Nb5Ga3 (I4/mcm) by r²SCAN+D3 -> volume 16.6 Å³/atom [measured: volume = 16.78 Å³/atom (diffraction)]
B1 CaTe by PBE -> volume 32.8 Å³/atom [measured: volume = 31.93 Å³/atom (diffraction)]
CuAl2O4 (Fd-3m) by revPBE+D3 -> volume 9.5 Å³/atom [measured: volume = 9.33 Å³/atom (diffraction)]
tetragonal LaOBr (P4/nmm, tetragonal) by HSE06 -> volume 23.0 Å³/atom [measured: volume = 21.31 Å³/atom (diffraction)]
AlV2C MAX phase (P6_3/mmc, hexagonal) by PBE0 -> volume 11.6 Å³/atom
rocksalt TaN by revPBE -> volume 10.9 Å³/atom [measured: TaN (P6/mmm): volume = 11.28 Å³/atom (diffraction)]
Ba2CuTeO6 (C2/m) by r²SCAN+U -> volume 14.2 Å³/atom [measured: Ba2CuTeO6 (I4/m): volume = 13.50 Å³/atom (diffraction)]
CaC2-type BaC2 by HSE06 -> volume 23.0 Å³/atom
tetragonal ZnCu2GeSe4 (I-4, tetragonal) by RPBE -> volume 23.5 Å³/atom [measured: ZnCu2GeSe4 (I-42m): volume = 21.73 Å³/atom (diffraction)]
tetragonal Sn2RbBr5 (I4/mcm, tetragonal) by HSEsol -> volume 31.9 Å³/atom
1T-SnSe2 (P-3m1) by MACE-MPA-0 (a learned potential that was trained on PBE), at its own relaxed structure and not DFT's -> volume 28.6 Å³/atom [measured: volume = 25.64 Å³/atom (diffraction)]
Lu5Ge3 (P63/mcm) by r²SCAN+D3 -> volume 22.4 Å³/atom
orthorhombic HgCl2 (Pnma, orthorhombic) by r²SCAN -> volume 28.1 Å³/atom [measured: volume = 27.37 Å³/atom (diffraction)]
columbite-type Nb2CaO6 by rev-vdW-DF2 -> volume 12.6 Å³/atom [measured: volume = 12.41 Å³/atom (diffraction)]
monoclinic Hg3Tl2S4 (C2/c, monoclinic) by LAK -> volume 30.0 Å³/atom [measured: volume = 25.07 Å³/atom (293 K, diffraction)]
tetragonal FeCuSe2 (P-42m, tetragonal) by PBEsol -> volume 19.7 Å³/atom [measured: FeCuSe2 (P-42c): volume = 21.12 Å³/atom (diffraction)]
trigonal Se (P3_221, trigonal) by BLYP (remark: it relaxed far from the starting structure) -> volume 118.7 Å³/atom [measured: volume = 27.26 Å³/atom (diffraction)]
alpha-Cr2Zr by OFR2 -> volume 14.8 Å³/atom [measured: volume = 15.65 Å³/atom (diffraction)]
fluorite-type LaH2 by MACE-MPA-0 (a learned potential that was trained on PBE), at its own relaxed structure and not DFT's -> volume 14.8 Å³/atom [measured: volume = 15.09 Å³/atom (diffraction)]
rocksalt CrN (Fm-3m, cubic) by r²SCAN0 -> volume 8.9 Å³/atom [measured: volume = 8.92 Å³/atom (diffraction)]
monoclinic ZnCs2Ge3S8 (P2_1/c, monoclinic) by r²SCANh (remark: it relaxed far from the starting structure) -> volume 28.8 Å³/atom [measured: volume = 27.55 Å³/atom (293 K, diffraction)]
Heusler SnVNi2 by AM05 -> volume 13.2 Å³/atom [measured: volume = 13.74 Å³/atom (diffraction)]
A15 GaCr3 by r²SCAN+rVV10 -> volume 14.1 Å³/atom [measured: volume = 12.58 Å³/atom (diffraction)]
hexagonal Sc5Ge3 (P6_3/mcm, hexagonal) by MACE-MPA-0 (a learned potential that was trained on PBE), at its own relaxed structure and not DFT's -> volume 20.3 Å³/atom